| Formula | Space group | Case | Theory | Remark | Calculated band gap [eV] | experiment |
|---|---|---|---|---|---|---|
| FePt2 | P-3m1 | cell parameters taken from FeCo2 | PBE | - | 0.00 | - |
| MgZnO2 | R-3m | -3% uniaxial strain along [0001] | HSE06@PBE | - | 4.62 | MgZnO2 (alloy, P63mc): band gap 4.5 eV (film) |
| AuSn2 | Fm-3m | cell parameters taken from AuGa2 | PBEsol | - | 0.00 | unstrained AuSn2 (Pbca): band gap 0 eV (a metal, no gap) |
| PdAuPb4 | I422 | +1.2% biaxial strain in the (001) plane | r2SCAN | - | 0.00 | - |
| PbGeSi14 | P-42m | +1.6% uniaxial strain parallel to [001] | WC | - | 0.00 | - |
| ReSTe | F-43m | strained +4.5% in shear between [001] and [110] | HSE06 | doubtful: the step to a band edge, which was taken from another method's bands, may not hold here | 0.27 | - |
| ScGaAl2N4 | P-42m | at 15 GPa | GW (G0W0 from PBE) | - | 4.37 | - |
| Cd3ZnS2Se2 | I4/mmm | - | LDA | - | 0.00 | - |